Computed values

r²SCAN run on SrNiH6 (space group R-3m) finished: density = 3.26 g/cm³, energy above competing phases = 84 meV/atom, cohesive energy = 2.80 eV/atom
r²SCAN run on Pt3Ge (space group I4/mcm, no. 140) finished: formation energy = -0.3 eV per atom
r2SCAN+rVV10 run on CuPN2 (space group I-42d) finished: density = 5.35 g/cm³, energy above competing phases = -14 meV/atom, cohesive energy = 4.64 eV/atom
r²SCAN run on AlB2-type MgB2 (space group P6/mmm, no. 191) finished: volume = 10 Å³ per atom [expt.: volume 9.68 Å³/atom (diffraction)]
r2SCAN, quasi-harmonic to first order run on MoZn7 (space group Fm-3m, no. 225) finished: mean linear thermal expansion at 300 K by r2SCAN = 15.7 10⁻⁶/K, mean linear thermal expansion from 300 to 1000 K by r2SCAN = 16.2 10⁻⁶/K, mean Grüneisen parameter at 300 K by r2SCAN = 1.96, thermal pressure coefficient at 300 K by r2SCAN = 5.45 MPa/K
r²SCAN run on bridgmanite (MgSiO3) (space group Pnma) finished: volume = 8 Å³ per atom [expt.: volume 8.13 Å³/atom (diffraction)]
r2SCAN+DMFT at 600 K with J = 0.45 eV and a fixed double counting, paramagnetic run on Fe13Ge3 (space group Pm-3m, no. 221), j: 0.45, double counting: fixed, bands: r2scan, kelvin: 600 finished: paramagnet's gap by DMFT = 0.0 eV, paramagnet's largest lasting local moment along one axis by DMFT = 1.95 μB, largest instantaneous local moment along one axis by DMFT = 2.32 μB
r2SCAN with the coupling to phonons run on Ru3Al2Si (space group Cmmm, no. 65) finished: Sommerfeld coefficient γ in r2SCAN = 11.42 mJ/(mol K²)
r2SCAN+rVV10 run on Li2SrSiSe4 (space group I-42m, no. 121) finished: volume = 23 Å³ per atom
r²SCAN run on orthorhombic MgGeN2 (space group Pna21), (110) surface (remark: may be polar) finished: surface energy = 2.1 J/m²
r2SCAN+DMFT at 600 K with a fixed double counting run on Ti5Sb (space group Cmmm, no. 65) finished: magnetic ions' share of the states at the poorer edge of the gap by DMFT, taken as 0 if there is no gap or a wide band sets it = 0.00 %
r2SCAN+rVV10 run on SbI3Br2Cl6 (space group P-1, no. 2) finished: density = 3.70 g/cm³, energy above competing phases = -3 meV/atom, cohesive energy = 2.03 eV/atom
r2SCAN+rVV10 run on TeBr2 (space group P1), (010) surface (remark: may be polar) finished: surface energy = 0.2 J/m²
r²SCAN run on CaSc2H7 (space group I4/mmm, no. 139) finished: density = 2.51 g/cm³, energy above competing phases = 10 meV/atom, cohesive energy = 3.31 eV/atom, states at Fermi level = 0.13 per eV per atom
HSE run on CuVO3 (space group C2/c, no. 15) finished: calculated band gap = 1.5 eV
r2SCAN+U run on CsNiInF6 (space group Imma, no. 74) finished: formation energy = -2.7 eV per atom